SiGe (P3m1), at 1 GPa by DFT (PBEsol) → relative volume variation -1.174 %
low quartz (SiO2), +1% biaxial strain in the (0001) plane by PET-OMAD-S+D3(BJ) (machine-learned potential) → strain energy 0.619 meV per atom, average in-plane stress (tensile positive) 0.791 GPa
perovskite YCrO3 by r2SCAN meta-GGA (remark: not the ground state) → volume per atom 11 Å³/atom
rhombohedral ordered ScIn0.5Ga0.5O3 (#146) by HSEsol → theoretical smallest valence-to-conduction band gap at the same k-point 5.024 eV
monoclinic RuPdNi2Si4 (#6) by r2SCAN meta-GGA → density of states within about 0.2 eV of the Fermi energy 0.225 states/eV per atom
tetragonal Hf2RuSiO8 (#115), at 1.5 GPa by DFT (PBE) → unit cell dimension a 3.437 Å, lattice parameter c 10.30 Å, crystallographic density Dx 8.382 g/cc, mean nearest-neighbor separation 1.993 Å, avg. NN distance at the Ru site (4 neighbors) 2.026 Å
HfTi3O8 (C2/m), +1.5% uniaxial strain along [001], other dimensions held by GFN1-xTB (tight binding) → theoretical smallest valence-to-conduction band gap at the same k-point 1.411 eV
Ta2Nb2WC5 (R-3m), -2% biaxial strain in the (0001) plane by DFT (PBE) (remark: doubtful: the k-mesh, or the interpolation on it, may be too coarse) → density of states within about 0.2 eV of the Fermi energy 0.345 states/eV per atom
h-BN, at 1 GPa by r2SCAN+rVV10 → volume per atom 9 Å³/atom [lab value: BN (P63/mmc) at ambient pressure: volume = 9.04 Å³/atom (diffraction)]
tetragonal NiSi3P4 (#121), +1.5% uniaxial strain along [110] by DFT-LDA → volume per atom 17 Å³/atom [lab value: unstrained NiSi3P4 (I-42m): volume = 17.22 Å³/atom (diffraction)]
h-GaTe by r2SCAN+D3(BJ) → theoretical bandgap 0.5 eV [lab value: GaTe (P63/mmc): smallest direct gap = 1.45 eV (film, optical transmission)]
tetragonal GeGa2Se2Te2 (#119) by DFT (PBE) → density of states within about 0.2 eV of the Fermi energy 0.426 states/eV per atom
Cs2FI (P4/mbm) by vdW-DF-C09 → ΔEf -2.5 eV per atom
TaSnSe4, nanosheet by rev-vdW-DF2 → work function 5.5 eV
trigonal PbCdSe2 (#156) by DFT-LDA → electron band mass 0.33 m_e
monoclinic ordered Hf0.25Ti0.75Ge0.5Si1.5 (#3), +0.75% biaxial strain in the (001) plane by DFT (PBE) → theoretical bandgap 0.0 eV
hexagonal NbW3S8 (#187), +1% uniaxial strain along [0001] by RPBE → theoretical bandgap 0.0 eV
monoclinic Hf8C3N3 (#12), -1% biaxial strain in the (001) plane by PET-OMAD-S (machine-learned potential) → strain energy 3.561 meV per atom, average in-plane stress (tensile positive) -4.346 GPa
Fe7Mo (Im-3m) by DFT (PBEsol) (remark: doubtful) → magnetization M 1.7 Bohr magnetons per atom
trigonal Cd3SeTe2 (#156), +1% uniaxial strain along [1-100], other dimensions held by bond-order (force field) → strain energy 0.659 meV per atom, σ (uniaxial, tension positive) 0.665 GPa
monoclinic NbW3Se5Te3 (#8), +1% biaxial strain in the (100) plane by PBE+D3(BJ) → theoretical bandgap 0.0 eV
Ti3Sn (Pm-3m) by r2SCAN meta-GGA → density of states within about 0.2 eV of the Fermi energy 1.190 states/eV per atom, average electron speed at the Fermi level 2.085 10⁵ m/s
orthorhombic CsCaI2Br (#47), -1% biaxial strain in the (001) plane by DFT-LDA → strain energy 1.293 meV per atom, average in-plane stress (tensile positive) -0.568 GPa
δ′-NbN (#194), started as P63/mmc by PET-OMat-S (machine-learned potential) → volume per atom 11 Å³/atom [lab value: volume = 10.55 Å³/atom (diffraction)]
trigonal ordered ZrS1.5Se0.5 (#164) by GFN1-xTB (tight binding) (remark: doubtful: it relaxed to a cell whose proportions differ from the given one's by over 8%) → theoretical bandgap 0.0 eV
Al2AsSb (P3m1) by PBE+D3 → theoretical smallest valence-to-conduction band gap at the same k-point 0.538 eV
Mo2SeTe3 (P-6m2), -1% biaxial strain in the (0001) plane by rev-vdW-DF2 → unit cell dimension a 3.441 Å, lattice parameter c 27.74 Å, crystallographic density Dx 7.633 g/cc, mean nearest-neighbor separation 2.666 Å, minimum first-shell coordination distance d_min of Mo 2.562 Å, first-shell Mo bond distance (max.) 2.723 Å
Mg4Hg2SeSTe4 (C2) by r2SCAN meta-GGA → avg. NN distance at the Mg site (4 neighbors) 2.723 Å
trigonal Mg3Sb2 (#164), -1% biaxial strain in the (10-10) plane by PW91 → volume per atom 27 Å³/atom [lab value: unstrained Mg3Sb2 (P-3m1): volume = 26.18 Å³/atom (diffraction)]
trigonal WVN2 (#164) by DFT (PBEsol) → crystallographic density Dx 11.82 g/cc, mean nearest-neighbor separation 2.091 Å, unit cell dimension a 2.787 Å, lattice parameter c 5.491 Å, avg. NN distance at the V site (6 neighbors) 2.067 Å
PbTaAsO6 (P312) by MACE-MPA-0 (machine-learned potential) → C44 30.86 GPa, polycrystalline Poisson's ratio ν (Hill average) 0.301, longitudinal sound speed in the polycrystalline material 4.519 km/s, vt (polycrystal) 2.409 km/s, Debye temperature ΘD from the average sound velocity 329.8 K
orthorhombic AuAg3In3Ga (#38) by PET-OMat-S (machine-learned potential) → ΔEf 0.0 eV per atom